Calculated properties

When the (01-12) face of Au2Al3 intermetallic (P-3m1) is calculated with r2SCAN+rVV10, the workfunction is 4.71 eV.
Experimentally, Ag3B5O9 (P212121) has a volume of 10.33 Å³/atom (293 K, diffraction). We ran HSE on Ag3B5O9 (C2) and found that its volume per atom is 11.3 Å³ per atom.